Simulation summary

Crystal & Symmetry & Case & Theory & Calculated bandgap [eV] & observed \\
\hline
zinc-blende aluminum phosphide & - & (110) in-plane biaxial strain of +1% & HSE06 & 2.3 & unstrained AlP (F-43m): band gap = 2.45 eV (300 K, indirect absorption edge) \\
trigonal ordered GaSe₀.₈₇₅S₀.₁₂₅ & P3m1 & - & LDA & 0.6 & - \\
CaTiO3 & Pm-3m & on the lattice of SrTiO3 & GW (G0W0 from PBE) & 3.3 & unstrained CaTiO3 (Pnma): band gap = 3.6 eV (approximate) \\
trigonal TiTaNbN₃ & P3m1 & - & SCAN & 0.0 & - \\